Computed values

| Formula | Symmetry | Case | Method | Remark | Result | expt. |
|---|---|---|---|---|---|---|
| Pb3Lu2Te2O12 | P1 | - | GGA-PBE | - | cell volume per atom 14.8 Å³ per atom | - |
| Sm2Ta2O7Cl2 | C2/m | - | r²SCAN | 4f moments left out | total magnetic moment per atom 0.00 μB/atom | - |
| cobaltite (CoAsS) | - | - | r²SCAN | - | cell volume per atom 14.3 Å³ per atom | volume 14.51 Å³/atom (diffraction) |
| Ti5Be2B4 | Immm | - | GGA-PBEsol | - | volumetric mass density 4.26 g/cm3; D(EF) 0.38 per eV per atom | - |
| LiLaS2 | P3m1 | - | r²SCAN | - | cell volume per atom 25.6 Å³ per atom | - |
| KCuMn2S3 | Fmmm | - | GGA-PBE | - | largest local moment 3.36 μ_B; μ_0M_s 0.00 T; energy of the lowest non-ferromagnetic order relative to the ferromagnetic state -586 meV per magnetic atom | - |
| YNbC2 | P6_3/mmc | no spin | r²SCAN | - | volumetric mass density 6.34 g/cm3; cohesive energy Ec 6.94 eV per atom; D(EF) 0.309 per eV per atom | - |
| AgInSiS4 | I-4 | - | TASK | - | theoretical difference between the minimum direct gap and the fundamental gap with the TASK functional 0.20 eV | - |
| LiSbS2 | C2/c | - | r²SCAN+rVV10 | - | theoretical Eg 0.32 eV | - |
| TlCa2SbTe4 | R3m | - | r²SCAN | - | volumetric mass density 5.60 g/cm3; cohesive energy Ec 3.29 eV per atom | - |
| Ag2SnTe2 | P4/nmm | - | HSEsol | - | total magnetic moment per atom 0.00 μB/atom | - |
| Li2CrSiN4 | I-4 | - | r²SCAN | - | theoretical smallest direct gap 1.79 eV | - |
| CsLiFe2O4 | P2_1 | - | r²SCAN | - | enthalpy of formation -1.78 eV per atom | - |
| TlFeF4 | P2_1/c | - | GGA-PBE | - | total magnetic moment per atom 0.00 μB/atom | - |
| Ag4(AsO4)Cl | I-4 | - | r²SCAN+rVV10 | - | total magnetic moment per atom 0.00 μB/atom | - |
| TmHCl2 | P63/mmc | - | optB86b-vdW | - | enthalpy of formation -1.96 eV per atom | - |
| BaIn2Te4 | P4/nbm | - | r²SCAN | - | theoretical smallest direct gap 1.29 eV | - |
| GdMgTl | P-62m | - | r²SCAN | - | total magnetic moment per atom 0.78 μB/atom | - |
| FeAlIrO6 | P312 | - | r²SCAN+U | - | total magnetic moment per atom 0.22 μB/atom | - |
| Cs2K3Cu7P4 | P-3m1 | - | r²SCAN | - | volumetric mass density 3.93 g/cm3; energy above the convex hull of competing phases 18 meV/atom; cohesive energy Ec 3.14 eV per atom | - |
| Mn9Pt8B2 | Cmmm | - | r²SCAN | - | enthalpy of formation -0.63 eV per atom | - |
| KCo2F6 | P312 | - | r²SCAN+U | - | volumetric mass density 3.26 g/cm3; energy above the convex hull of competing phases 34 meV/atom | - |
| Gd4CN2Cl2 | P-3m1 | - | r²SCAN+rVV10 | - | theoretical Eg 0.00 eV | - |
| CoRh2O4 | Fd-3m | - | r²SCAN | - | cell volume per atom 11.0 Å³ per atom | - |